B8 Cr1 Mo1 (C2/m), +1.6% uniaxial strain along [010]
functional: AM05
density of states within about 0.2 eV of the Fermi level: 0.111 states/eV per atom

As1 Ga1 In1 N1 (P3m1)
functional: PBE+SOC
density of states within about 0.2 eV of the Fermi level: 0.098 states/eV per atom

Ge1 N2 Zn1 (Ima2)
functional: GGA-PBEsol
remark: doubtful
density of states within about 0.2 eV of the Fermi level: 0.034 states/eV per atom

C2 Ge1 Si2 Sn1 (Imm2), +1% uniaxial strain along [010], other dimensions held
functional: optB88-vdW
density of states within about 0.2 eV of the Fermi level: 0.269 states/eV per atom

Ge1 Si3 V1 W1 (Amm2)
functional: GGA-PBEsol
density of states within about 0.2 eV of the Fermi level: 0.337 states/eV per atom

Hf1 Se4 Sn1, ultrathin sheet, +2% uniaxial strain along a shortest lattice vector, other dimensions held
functional: GGA-PBE
density of states within about 0.2 eV of the Fermi level: 0.205 states/eV per atom
uniaxial stress, positive in tension: 0.985 N/m

Ba1 Tl2 (P6₃/mmc)
functional: GGA-PBEsol
remark: doubtful
density of states within about 0.2 eV of the Fermi level: 0.197 states/eV per atom

Cu1 O3 Zn2 (I-4m2)
functional: GGA-PBEsol
density of states within about 0.2 eV of the Fermi level: 0.493 states/eV per atom
spin polarisation near the Fermi level: -50.75 %
largest spin moment on one atom: 0.524 μB

Ba2BiSbO6 (P4/mmm)
functional: r²SCAN
density of states within about 0.2 eV of the Fermi level: 0.136 states/eV per atom

Pt (Fm-3m)
functional: LDA+SOC
density of states within about 0.2 eV of the Fermi level: 1.586 states/eV per atom
mean Fermi velocity: 4.049 10⁵ m/s

L10 FePd
functional: SCAN
density of states within about 0.2 eV of the Fermi level: 0.562 states/eV per atom
spin polarisation near the Fermi level: -53.63 %
largest spin moment on one atom: 3.161 μB
observed: ordered moment 3.01 μB (for Fe, extrapolated from room temperature to 0 K, by neutron diffraction)

C1 Hf1 N4 Ti4 (R3m)
functional: GGA-PBE
density of states within about 0.2 eV of the Fermi level: 0.387 states/eV per atom